Within PBE, MnCoOS (space group Cm, no. 8) is found to have a largest atomic spin magnetic moment of 4.065 μB.

TaNbC2 (space group P-6m2) (-0.8% biaxial strain in the (0001) plane) was studied in PBE, where its near-Fermi-level density of states (DOS, window half-width ≈ 0.2 eV) equals 0.812 states/eV per atom, its mean Fermi velocity ⟨vF⟩ equals 3.381 10⁵ m/s, its strain-induced change in total energy equals 2.994 meV/atom and its ⟨σ∥⟩ (tension positive) equals -5.102 GPa.

Within PBEsol, intermetallic Pd3Au (space group I4/mmm, no. 139) is found to have a near-Fermi-level density of states (DOS, window half-width ≈ 0.2 eV) of 1.398 states/eV per atom.

Within PET-OMat-S (machine-learned potential), the calcium magnesium hydride CaMgH4 (space group P21/m, no. 11) (-0.75% biaxial strain in the (010) plane) is found to have a volume of 10.6 Å³/atom.

ZrTaSiN (space group R3m, no. 160) was studied in r²SCAN, where its near-Fermi-level density of states (DOS, window half-width ≈ 0.2 eV) equals 0.231 states/eV per atom and its mean Fermi velocity ⟨vF⟩ equals 3.709 10⁵ m/s.

Within LDA, LaSbO3 (space group P21/m, no. 11) (remark: doubtful: it includes the strain energy of another functional's geometry) is found to have a formation energy per atom of -2.64 eV atom⁻¹.

Within r²SCAN, RbFe4O5F (space group C2/m, no. 12) is found to have a largest atomic spin magnetic moment of 3.850 μB.

Ba2Hf2N3F3 (space group P-4m2, no. 115) was studied in GW (G0W0@PBE), where its calculated bandgap equals 3.42 eV.

Within PBEsol, intermetallic CuAl3 (space group R-3m, no. 166) (+1.5% biaxial strain in the (11-20) plane, other dimensions held) (remark: doubtful) is found to have a mean Fermi velocity ⟨vF⟩ of 10.29 10⁵ m/s.

the iron cobalt boride FeCoB2 (space group P21/m, no. 11) was studied in PBE, where its volume equals 7.9 Å³/atom.

the cesium lithium chromium oxide CsLiCrO4 (space group F-43m, no. 216) (+3% biaxial strain in the (111) plane) was studied in r2SCAN+rVV10 (remark: doubtful), where its harmonic mean of the directional hole effective masses equals 2.583 m_0.

Within PBEsol, Hf4CN3 (space group Pm-3m, no. 221) (-1% biaxial strain in the (001) plane) is found to have a calculated bandgap of 0.00 eV.

Within PBE0@PBE, Zn2Cd4SeTe5 (space group Pmm2) is found to have a calculated bandgap of 2.22 eV.

the barium yttrium manganese oxide BaYMn2O5 (space group P4/mmm, no. 123) (-2.4% uniaxial strain along [001]) was studied in PBEsol (remark: not the ground state), where its near-Fermi-level density of states (DOS, window half-width ≈ 0.2 eV) equals 0.299 states/eV per atom, its spin polarization near the Fermi level equals -3.24 %, its largest atomic spin magnetic moment equals 3.308 μB, its strain-induced change in total energy equals 1.243 meV/atom and its uniaxial stress (+ tensile, − compressive) equals -2.255 GPa. Measurements on unstrained BaYMn2O5 (P4/nmm) find an ordered moment of 2.91 μB (for Mn, powder neutron diffraction).

BaSO3 (space group P21/m, no. 11) was studied in LDA, where its formation energy per atom equals -2.68 eV atom⁻¹. Experiment gives it a formation enthalpy of -282.5 kcal/mol (298 K).

Within GFN1-xTB (tight binding), WTiSSe3 (space group P3m1, no. 156) is found to have a c33 of 79.18 GPa and a c44 of 1.93 GPa.

intermetallic Fe2MnNi2 (space group I4mm, no. 107) was studied in PET-OMat-S (machine-learned potential), where its Hill-averaged shear modulus GH equals 71.98 GPa, its VRH Young's modulus equals 181.2 GPa, its c11 equals 266.8 GPa, its c12 equals -0.34 GPa, its c13 equals 100.4 GPa and its c33 equals 194.6 GPa.

Within PBEsol, α-quartz SiO2 (space group P3221, no. 154) (-1% biaxial strain in the (0001) plane) is found to have an εzz (z normal to the (0001) plane) of 0.204 %.

Zn4SSe2Te (space group Aem2, no. 39) was studied in PBEsol, where its electron effective mass equals 0.09 m_0.

Within PBE0@PBE, Mo2S2SeTe (space group P3m1, no. 156) (+2% uniaxial strain along [0001]) is found to have a calculated bandgap of 1.65 eV.

Cd2ZnS2Se (space group P3m1) (+2.25% biaxial strain in the (0001) plane) was studied in PBEsol, where its electron effective mass equals 0.10 m_0.

Within PBEsol, the titanium iron germanide TiFe3Ge8 (space group C222, no. 21) (remark: doubtful: it includes the strain energy of another functional's geometry) is found to have a formation energy per atom of -0.16 eV atom⁻¹.

Within PBEsol+D3(BJ)-ATM, LiOH (space group P4/nmm, no. 129) (-1.6% uniaxial strain along [110]) is found to have a min. optical phonon freq. at Γ (imag. as negative) of 262.1 cm^-1, a relative permittivity εr (electronic contribution, averaged over directions) of 2.427 and a mean long-wavelength refractive index of 1.558. As measured, unstrained LiOH (P4/nmm) has a refractive index of 1.464 (at 589 nm).

α-Fe was studied in RPBE, where its near-Fermi-level density of states (DOS, window half-width ≈ 0.2 eV) equals 0.992 states/eV per atom, its mean Fermi velocity ⟨vF⟩ equals 3.781 10⁵ m/s, its spin polarization near the Fermi level equals 42.32 %, its Hill-averaged shear modulus GH equals 69.78 GPa, its VRH Young's modulus equals 184.3 GPa and its c11 equals 244.7 GPa. In experiments on Fe (Im-3m), the shear modulus is 81.6 GPa (293 K, soft), the Young's modulus is 205 GPa (polycrystal, mean of compiled measurements) and the C11 is 234 GPa (bcc, single crystal, 298 K).